DFT results

Crystal & Symmetry & Case & Theory & Remark & Result & measured \\
\hline
GaCuMn$_2$ & P4/mmm, No. 123 & - & r²SCAN & doubtful & V/N 14.0 Å3/atom & - \\
NiLa$_2$As & Pnma, No. 62 & - & optB88-vdW & doubtful: it includes the strain energy of another functional's geometry & formation enthalpy -0.92 eV atom⁻¹ & - \\
C4Cl6Ge2O4Ru & P21/c & at 1 GPa & rVV10 & - & V/N 20.1 Å3/atom & C4Cl6Ge2O4Ru (P21/c) at ambient pressure: volume = 22.58 Å³/atom (diffraction) \\
ordered InAs$_{0.25}$Sb$_{0.75}$ & Fmm2, No. 42 & - & PBEsol & - & ΔE relative to the Pmm2 configuration -1.877 meV/atom & - \\
CuAlSe2 & R3m & - & PET-OMAD-S (machine-learned potential) & - & V/N 21.4 Å3/atom & CuAlSe2 (I-42d): volume = 21.54 Å³/atom (diffraction) \\
Li$_2$TeCl$_6$ & P$\bar{3}$1m, No. 162 & ε_[1$\bar{1}$00] = +1.5%, uniaxial & SevenNet-l3i5+D3(BJ) (machine-learned potential) & - & strain energy E$_s$ 0.648 meV/atom; σ (uniaxial, tension positive) 0.576 GPa & - \\
cadmium bromide & I$\bar{4}$2d, No. 122 & - & r²SCAN & - & ρ$_{calc}$ 4.305 g cm⁻³; mean nearest-neighbour (NN) spacing 2.627 angstrom; cell parameter a 5.958 angstrom; length of lattice vector c 11.83 angstrom; average distance from the Cd site to its 4 nearest neighbors 2.627 angstrom & CdBr2 (R-3m): density = 5.2 g/cm³ (298 K) \\
C$_3$H$_6$N$_8$O$_6$ & P$\bar{1}$, No. 2 & - & r2SCAN+D3(BJ) & - & computed bandgap 2.11 eV & - \\